HSE06+D3 run on C1 F2 Sc2 (R3̄m, #166), (0001) plane strained biaxially by +2.25%, remaining dimensions unchanged finished: computed smallest direct gap = 2.555 eV, energy relative to the unstrained structure = 12.33 meV per atom, avg. in-plane stress (+ = tension) = 6.699 GPa
AM05 run on Ag2 In2 Se5 Te1 Zr2 (Pm, #6) finished: CBM effective mass = 0.86 m_0
HSE06 run on As1 Ca1 Cd1 Sb1 Sr1 (Cmc2₁, #36), +2% uniaxial deformation along [100] finished: computed smallest direct gap = 1.208 eV, energy relative to the unstrained structure = 2.751 meV per atom, uniaxial normal stress (compression negative) = 1.480 GPa
r2SCAN run on arsenopyrite-type FeAsTe finished: lowest optical-branch frequency at the BZ center (negative for an imaginary mode) = 102.7 1/cm
r2SCAN run on LaEuPo2 (P4/mmm), +1.5% shear strain between [001] and [100] finished: net spin moment = 1.76 μB/atom
PBEsol run on AuRhTe2 (R-3m) finished: ρ × λ (directional average) = 62.14 10⁻¹⁶ Ω m², ρλ figure of merit for basal-plane transport = 69.02 10⁻¹⁶ Ω m², out-of-plane (c-axis) ρλ product = 51.80 10⁻¹⁶ Ω m², Hill-averaged Poisson ratio = 0.393, longitudinal wave velocity of the polycrystalline aggregate = 3.452 km/s, S-wave velocity of the polycrystalline material = 1.452 km/s
PBEsol run on beta-Al2TiO5 (Cmcm), -0.75% biaxial strain in the (100) plane finished: lowest optical-branch frequency at the BZ center (negative for an imaginary mode) = 176.7 1/cm, one-third of the trace of the high-frequency dielectric tensor = 4.153, directionally averaged long-wavelength refractive index = 2.038; vs experiment: unstrained Al2TiO5 (Cmcm): refractive index = 2.025 (at 589 nm, least principal value)
r2SCAN run on Na2CaMgAs2 (P-4m2) finished: lowest optical-branch frequency at the BZ center (negative for an imaginary mode) = 15.06 1/cm, one-third of the trace of the high-frequency dielectric tensor = 6.434, directionally averaged long-wavelength refractive index = 2.537
optB86b-vdW run on Cu2MgSnS4 (I-4) finished: computed bandgap = 0.36 eV; vs experiment: Cu2MgSnS4 (I-4): band gap = 1.55 eV (film, optical absorption)
HSE06 run on Mo2PdTe3Se3 (R3) finished: computed bandgap = 0.00 eV
r2SCAN+SOC run on LaZnCu4 (F-43m) finished: E_f = -0.15 eV/atom
PBEsol run on Bi1 Cd1 P1 (I2₁2₁2₁, #24) (remark: without LO-TO splitting) finished: highest optical phonon frequency at Γ = 319 1/cm
r2SCAN run on Mo3 N4 W1 (P6̄m2, #187), -0.8% uniaxial deformation along [112̄0] finished: computed bandgap = 0.00 eV
LDA run on Ag1 Cs4 I3 (Cmmm, #65), 4 GPa finished: average volume per atom = 40.8 Å^3/atom
BLYP run on rock-salt BaTe (Fm-3m), at 2 GPa finished: computed smallest direct gap = 1.863 eV
HSE06 run on Ba4 C2 Cu1 Li1 O10 (I4̄2m, #121) finished: computed bandgap = 2.75 eV
mBJ run on Rb1 Sc1 Te2 (R3̄m, #166) finished: CBM effective mass = 0.79 m_0
PBEsol run on potassium metatantalate (Cmmm, #65) finished: computed bandgap = 2.13 eV; vs experiment: KTaO3 (Pm-3m): band gap = 3.6 eV (powder, diffuse reflectance absorption spectroscopy)
TM run on Co1 Pd2 Si6 (P3̄m1, #164) finished: average volume per atom = 14.4 Å^3/atom
PBEsol run on calcium disilicide (P4₃32, #212) finished: bulk modulus K = 68 GPa
PET-OMat-S+D3(BJ) (machine-learned potential) run on full-Heusler Ba₂AuSb finished: average volume per atom = 34.4 Å^3/atom
PBEsol run on F7 Lu1 Rb1 Y1 (Amm2, #38) finished: CBM effective mass = 0.55 m_0
PBEsol run on Sr2Au4ZnAgAl4 (C2/m), at 2 GPa finished: density of states N(E) averaged over approximately E_F ± 0.4 eV = 0.341 states/eV per atom
r2SCAN+D3(BJ) run on O18 Se3 Te5 (R3, #146) finished: CBM effective mass = 1.49 m_0